Calculated properties

formula & symmetry & case & functional & remark & electron affinity (EA) [eV] & measured \\
\hline
(11-20) Mg2ZnSTe2 surface & P3m1, trigonal & 4.3 Å thick layer & PBE+D3(BJ) & - & 2.98 & - \\
orthorhombic GeS & Pnma & sheet, 3 layers & rVV10 & - & 3.61 & GeS (Pnma): electron affinity 4.11 eV (photoemission ionisation energy minus band gap) \\
(11-20) InGaAs2 surface & P3m1, trigonal & 8.4 Å thick layer & HSE06+D3(BJ) & - & 3.75 & - \\
(11-20) Al3NP2 surface & P3m1, trigonal & 5.4 Å thick layer & DFT-PBEsol & - & 4.68 & - \\
InGaSe2 & P-3m1, trigonal & nanosheet, N = 3 layers & PBE+D3(BJ) & doubtful & 4.64 & - \\
(100) PbSiGe2 surface & Pmn2_1, orthorhombic & 8.4 Å thick layer & DFT-PBE & - & 4.42 & - \\
Hg2ZnTe3 & - & thin (010)-oriented layer, ~13 Å thick ({110} of the parent cubic lattice), outermost Te replaced by Se & DFT (LDA) & - & 4.82 & - \\
(11-20) InAlPSb surface & R3m, rhombohedral & 6.3 Å thick layer & DFT (LDA) & - & 5.08 & - \\
zincite (zinc oxide) & - & (10-10) surface plane, 5.6 Å thick layer & PBE+D3(BJ)+U & - & 4.40 & electron affinity 4.6 eV (single crystal, (10-10) face, sputtered and annealed, extrapolated to time zero after annealing, ARUPS) \\
chalcopyrite AgInSe2 & I-42d & (110) surface, 13.1 Å film & DFT-PBEsol & - & 4.63 & - \\
YScAlN3 & P3m1 & (11-20) surface, 6.4 Å film & DFT-r2SCAN & - & 1.69 & - \\
(010) monoclinic hafnium oxide surface & - & 7.8 Å thick layer & HSE06@PBE & - & 1.60 & HfO2 (phase not stated): electron affinity 2.5 eV \\